Simulation summary

Q: What does BLYP give for orthorhombic MgHg₂Se₃ (space group Cmc2₁)?
A: The atomic volume is 31 Å^3/atom.

Task: estimate the MS1 result for tetragonal CaIrPtSi₂ (space group I-4m2).
Answer: atomic volume 17 Å^3/atom

Q: What does r2SCAN+SOC give for monoclinic Ru₃Al₅ (space group P2/m)?
A: The atomic volume is 15 Å^3/atom.

Q: What does HISS give for tetragonal Ti₄RuPd (space group P4/mmm) (-3% biaxial strain in the (001) plane)?
A: The atomic volume is 15 Å^3/atom.

Experiment gives unstrained VPt (P4/mmm) a volume of 14.08 Å³/atom (diffraction).
Q: What does MEAM (force field) give for tetragonal VPt (space group P4/mmm) (-2% uniaxial strain along [001])?
A: The atomic volume is 14 Å^3/atom.

Q: What does r2SCAN+D3(BJ)+SOC give for RbZnInBr6 (space group P312)?
A: The atomic volume is 34 Å^3/atom.

Task: estimate the MACE-MPA-0 (machine-learned potential) result for cubic Ti₆Ga₂C (space group Fm-3m).
Answer: atomic volume 15 Å^3/atom

Task: estimate the PET-OMat-S (machine-learned potential) result for trigonal CaCo₂O₆ (space group P-31m) (+2.25% uniaxial strain along [11-20]).
Answer: atomic volume 12 Å^3/atom

Q: What does PET-OMat-S (machine-learned potential) give for tetragonal Cs₂BaCl₄ (space group I4/mmm)?
A: The atomic volume is 46 Å^3/atom.

Task: estimate the vdW-DF2 result for tetragonal strontium digallide (space group I4₁/amd).
Answer: atomic volume 28 Å^3/atom

Task: estimate the MACE-MPA-0 (machine-learned potential) result for tetragonal ZrTiSi (space group I4/mmm).
Answer: atomic volume 18 Å^3/atom

Q: What does DFT (LDA) give for tetragonal Ga₂AlAsSb₂ (space group I-4m2)?
A: The atomic volume is 21 Å^3/atom.

Experimentally, unstrained BaRuO3 (R-3m) has a volume of 13.78 Å³/atom (diffraction).
Q: What does r2SCAN+SOC give for nine-layer rhombohedral barium ruthenate (+0.8% uniaxial strain along [0001])?
A: The atomic volume is 14 Å^3/atom.

Task: estimate the DFT-PBEsol result for trigonal Zr₂PdNi₃Al₂ (space group P3m1).
Answer: atomic volume 15 Å^3/atom

Task: estimate the hybrid DFT (HSE06) result for triclinic CuHg₂AlTeS₃ (space group P1).
Answer: atomic volume 24 Å^3/atom

Task: estimate the DFT-PBEsol result for tetragonal Cu₂InMnSe₄ (space group I-42m).
Answer: atomic volume 22 Å^3/atom

In the lab, SO2 (Aea2) shows a volume of 18.45 Å³/atom (143 K, diffraction).
Q: What does r2SCAN+D4 give for orthorhombic sulfur(IV) oxide (space group P2₁2₁2₁)?
A: The atomic volume is 17 Å^3/atom.

Q: What does DFT (LDA) give for tetragonal Sn₂CGe (space group P-4m2)?
A: The atomic volume is 21 Å^3/atom.

Task: estimate the MACE-MPA-0 (machine-learned potential) result for trigonal Cd₃Mg₃S₄Se₂ (space group P3m1).
Answer: atomic volume 26 Å^3/atom

Q: What does DFT (LDA) give for HfZrTiN2 (space group R3m)?
A: The atomic volume is 13 Å^3/atom.

Task: estimate the MACE-MPA-0+D3(BJ) (machine-learned potential) result for monoclinic YScAl₂N₄ (space group C2/m) (-1.2% biaxial strain in the (010) plane).
Answer: atomic volume 10 Å^3/atom

In the lab, WO3 (P21/c) at ambient pressure shows a volume of 13.22 Å³/atom (diffraction).
Q: What does r2SCAN+rVV10+SOC give for orthorhombic tungstic oxide (space group Pbcn) (at 9 GPa)?
A: The atomic volume is 12 Å^3/atom.

Task: estimate the SevenNet-l3i5 (machine-learned potential) result for trigonal MgSc₂GeO₆ (space group P-3m1) (-0.8% biaxial strain in the (0001) plane).
Answer: atomic volume 13 Å^3/atom

Q: What does DFT (r2SCAN) give for Sc2ZrIn (space group P4/mmm)?
A: The atomic volume is 23 Å^3/atom.

Q: What does SCAN+rVV10 give for cubic CaPdAg₄ (space group F-43m)?
A: The atomic volume is 19 Å^3/atom.

Q: What does DFT-PBEsol give for tetragonal SrNiGe₃ (space group I4mm)?
A: The atomic volume is 19 Å^3/atom.

Q: What does DFT (r2SCAN) give for KTiF2Cl2 (space group P4/mmm)?
A: The atomic volume is 21 Å^3/atom.

Task: estimate the DFT-PBEsol result for cubic Al₄As₃Bi (space group P-43m).
Answer: atomic volume 25 Å^3/atom

Experiment gives unstrained ZnS (F-43m) a volume of 20.51 Å³/atom (diffraction).
Task: estimate the hybrid DFT (HSE06) result for zinc-blende ZnS (space group F-43m) (+1.6% biaxial strain in the (110) plane).
Answer: atomic volume 20 Å^3/atom

Task: estimate the hybrid DFT (HSE06) result for tetragonal CaLa₂Zn (space group P4/mmm) (-0.8% biaxial strain in the (100) plane).
Answer: atomic volume 34 Å^3/atom

In experiments on GaAs (F-43m), the volume is 22.59 Å³/atom (diffraction).
Task: estimate the SCAN result for zinc-blende gallium(III) arsenide (space group F-43m).
Answer: atomic volume 23 Å^3/atom

Task: estimate the PET-OMat-S (machine-learned potential) result for rhombohedral Ga₄Al₄NAs₇ (space group R3m).
Answer: atomic volume 22 Å^3/atom